Au<sub>2</sub>Cu<sub>2</sub>In<sub>3</sub>Sn (Pmm2, No. 25); PBE; formation energy -0.09 eV per atom
InGa<sub>3</sub>As<sub>4</sub> (Pmm2, No. 25); HSE06@PBE; calculated band gap E<sub>g</sub> 0.86 eV; vs expt.: In0.25Ga0.75As (alloy, F-43m): band gap = 1.18 eV (film, strained on GaAs, optical measurement)
Al2Ga2P3N (Cm), 2 + 2 superlattice; LDA; mean nearest-neighbour distance of Ga 2.072 Å; mean nearest-neighbour distance of Al 1.963 Å
hcp Mg (P63/mmc); PET-OMAD-S (machine-learned potential); mean atomic volume 22.4 Å³ per atom; vs expt.: volume = 23.24 Å³/atom (diffraction)